First-principles data

Sb3 Sc1 Se4 Te2 (Cm) / B3LYP / calculated minimum direct band gap 1.263 eV
rock-salt burnt lime (Fm-3m), -1.2% uniaxial strain along [110] / WC / calculated band gap 3.5 eV [expt.: unstrained CaO (rocksalt, Fm-3m): band gap 6.9 eV]
BeMg3S4 (I-42m), on the lattice of BeCd3S4 / HSE / calculated minimum direct band gap 4.282 eV / harmonic average of the effective mass of holes over crystal directions 0.643 m_0
Ge1 Mn2 Rh3 (P-3m1), at 9 GPa / HSE / DOS near EF (about ±0.2 eV) 0.173 states/eV per atom / spin polarization near the Fermi level 19.86 % / largest local spin magnetic moment μ_spin 4.127 μB
C4H12CuN2O4 (P21/c), at 1 GPa / HSE06+D3 / length of lattice vector a 5.309 Å / unit-cell edge length b 10.12 Å / cell parameter along the c axis 7.037 Å / crystal density 1.968 g/cc / mean NN distance 1.147 Å / smallest first-neighbour distance of copper 1.962 Å [expt.: C4H12CuN2O4 (P21/c): a = 5.452, b = 10.22, c = 7.518 Å (single crystal, 295 K, single-crystal X-ray diffraction, on the paper's own axes)]
elpasolite Cs2KCrF6 / r²SCAN / incompressibility 41 GPa
manganese ditelluride (P63mc) / TPSS / magnetic moment per atom 1.0 μB/atom
Au2 Ti1 (P6/mmm) / r²SCAN / average volume per atom 17 Å³/atom [expt.: Au2 Ti1 (I4/mmm): volume 16.74 Å³/atom (diffraction)]
α-dimagnesium tricarbide, -1% biaxial strain in the (001) plane / GGA-PBEsol / conduction-band effective mass 0.45 m_0
Ag2 Cu1 In1 La4 (R-3m) / HSE (remark: doubtful: it includes the strain energy of another functional's geometry) / formation energy -0.3 eV per atom
Ag3 Ti2 (I4/mmm), at 5 GPa / HSEsol / magnetic moment per atom 0.4 μB/atom
Ga2 In4 La1 Pt1 (P4/mmm), -3% biaxial strain in the (001) plane / GGA-PBEsol / DOS near EF (about ±0.2 eV) 0.257 states/eV per atom / strain energy 15.67 meV atom⁻¹ / ⟨σ∥⟩ (tension positive) -3.575 GPa
Ge2 Nb1 Si2 W1 (C2/m), at 2.5 GPa / PBEsol+DMFT / largest long-lived d-shell local moment in the paramagnetic state 0.077 μB / maximum instantaneous local moment of a d shell 1.718 μB / QP mass enhancement 1.044
As2 Cd1 La1 Li1 (P3m1), -1.5% biaxial strain in the (0001) plane / r²SCAN / harmonic average of the effective mass of holes over crystal directions 0.264 m_0 / strain energy 4.177 meV atom⁻¹ / ⟨σ∥⟩ (tension positive) -1.891 GPa
K1 S2 Sc1 (C2) / PET-MAD-S 1.6 (machine-learned potential) (remark: without LO-TO splitting) / top zone-centre optical mode 419 cm⁻¹
Ca1 Fe1 Ni1 Si2 (I-4m2), -2% biaxial strain in the (001) plane / rSCAN / DOS near EF (about ±0.2 eV) 0.374 states/eV per atom
N1 S2 (P42nm), at 8 GPa / TASK / calculated band gap 1.1 eV
K2NiF4-type dicalcium germanate (I4/mmm), +0.75% biaxial strain in the (001) plane / HSE / calculated band gap 5.0 eV
B1 Ga3 P4 (P-4m2), P-4m2 order / GLLB-SC / calculated band gap 1.3 eV
rhombohedral perovskite potassium metaniobate, -2% biaxial strain in the (10-10) plane / GGA-PBEsol / frequency of the lowest Γ-point optical mode (negative values denote imaginary frequencies) 114.1 cm⁻¹ / mean electronic dielectric constant ε∞ 5.648 / long-wavelength index of refraction (isotropic average) 2.377 [expt.: unstrained KNbO3 (Amm2): electronic permittivity 4.69, refractive index 2.3]
In1 Pd6 (R-3) / MACE-MPA-0 (machine-learned potential) / average volume per atom 16 Å³/atom
Ag1 Pt5 Se1 (P4/mmm) / r2SCAN+rVV10 / DOS near EF (about ±0.2 eV) 0.510 states/eV per atom
Ba1 Ni1 O8 Te2 (R-3) / LAK / largest local spin magnetic moment μ_spin 1.709 μB
Be1 Mg5 Ni1 O8 (Immm) / HSE / average volume per atom 9 Å³/atom
Ba1 Co1 Fe1 P2 (I-4m2) / GGA-PBEsol / DOS near EF (about ±0.4 eV) 0.541 states/eV per atom
Co5 Mn2 Pt1 (P4mm), +2% biaxial strain in the (110) plane / GGA-PBEsol / length of lattice vector a 2.731 Å / cell parameter along the c axis 12.76 Å / crystal density 10.47 g/cc / mean NN distance 2.433 Å / smallest first-neighbour distance of manganese 2.421 Å / first-shell Mn bond distance (max.) 3.064 Å
Ti2Pd3 (Cmcm) / GGA-PBEsol / DOS near EF (about ±0.2 eV) 0.810 states/eV per atom
Ni4 Sb1 Sn3 (C2/c) / SevenNet-l3i5 (machine-learned potential) / transverse acoustic velocity vT in polycrystalline form 1.990 km/s / Debye temperature from elastic constants 257.5 K
MgTa2S4 (Imm2), at 8 GPa / TPSSh / calculated band gap 0.6 eV
As1 N1 Sc2 (R-3m) / OFR2 / formation energy -1.6 eV per atom
C28H16N2 (C2/c), at 6 GPa / vdW-DF3-opt2 / calculated minimum direct band gap 1.348 eV
Ag1 Al1 Cd2 S4 (I-42m) / r²SCAN / average volume per atom 23 Å³/atom